Q: What does rigid-ion Morse (force field) give for SrCaO2 in R-3m (-3% biaxial strain in the (11-20) plane)?
A: The average volume per atom is 14.7 A^3/atom.

Task: estimate the GGA-PBEsol result for tetragonal CuRu₄Nb₃ in No. 139 (-2.4% biaxial strain in the (001) plane).
Answer: average volume per atom 14.4 A^3/atom

Task: estimate the rSCAN result for orthorhombic SnZrO₄ in No. 65 (at 4 GPa).
Answer: average volume per atom 12.3 A^3/atom

Task: estimate the GGA-PBEsol result for L12 Ni₃Cr (+2% uniaxial strain along [001]).
Answer: average volume per atom 10.8 A^3/atom

Task: estimate the LDA result for rhombohedral Sc₂GeSe in No. 166.
Answer: average volume per atom 19.4 A^3/atom

Q: What does HSE give for A15 SnMo₃ in No. 223?
A: The average volume per atom is 16.3 A^3/atom.

Task: estimate the PET-OMat-S (machine-learned potential) result for monoclinic GaLa₄PS₂ in No. 10.
Answer: average volume per atom 27.4 A^3/atom

Task: estimate the r2SCAN+SOC result for tetragonal In₅P₂AsSb₂ in No. 119.
Answer: average volume per atom 29.8 A^3/atom

Q: What does GGA-PBEsol give for rhombohedral GaTi₂N in No. 166 (at 10 GPa)?
A: The average volume per atom is 12.0 A^3/atom.

Task: estimate the rVV10 result for WSeS in P-3m1 (4 + 4 superlattice).
Answer: average volume per atom 19.9 A^3/atom

Q: What does r²SCAN give for tetragonal copper(II) sulphide (CuS) in No. 131?
A: The average volume per atom is 17.8 A^3/atom.
Experimentally, CuS (P63/mmc) has a volume of 16.97 Å³/atom (diffraction).

Task: estimate the r²SCAN result for hexagonal RhTiAs in No. 189.
Answer: average volume per atom 15.0 A^3/atom
In experiments on RhTiAs (Pnma), the volume is 14.88 Å³/atom (diffraction).